DFT results

crystal; symmetry; case; theory; result; experiment
Li₇N₂F; Cmcm; -; DFT (r2SCAN); magnetization M 0.00 μB/atom; -
SrTa₂O₆; P4/mmm; compare: structure; DFT-PBEsol; "volume calculated with the PBEsol functional 13.63 Å3/atom; PBEsol formation enthalpy ΔHf at 0 K -3.070 eV atom⁻¹"; SrTa2O6 (Pnma): volume 13.12 Å³/atom (diffraction)
NaCuO₂; Cmcm; -; r2SCAN+rVV10; "mass density 3.92 g/cm3; decomposition energy ΔEd (compound minus competing phases) 21 meV atom⁻¹; cohesive energy Ec 3.91 eV atom⁻¹"; -
chlorargyrite (AgCl); -; -; DFT (r2SCAN); average volume per atom 21.3 Å3/atom; volume 21.33 Å³/atom (diffraction)
CsAuHg; Pnma; -; DFT (r2SCAN); E_f -0.32 eV atom⁻¹; -
Sc2BC2; I4/mmm; -; DFT (r2SCAN); average volume per atom 11.9 Å3/atom; -
Sb; P6/mmm; -; DFT-PBE; "mass density 7.35 g/cm3; decomposition energy ΔEd (compound minus competing phases) 252 meV atom⁻¹; cohesive energy Ec 2.44 eV atom⁻¹; density of states at the Fermi energy 0.64 per eV per atom"; "Sb (R-3m): cohesive energy 63.2 kcal/mol (enthalpy of atomization); Sb (alpha (grey), rhombohedral, R-3m): density 6.68 g/cm³ (298 K)"
chalcopyrite MgSiN₂; I4̄2d; -; the RPA on formation and cohesion (on PBEsol's orbitals); "formation energy E_f at the RPA level -1.24 eV atom⁻¹; cohesive energy E_coh from ACFDT-RPA 5.08 eV atom⁻¹"; -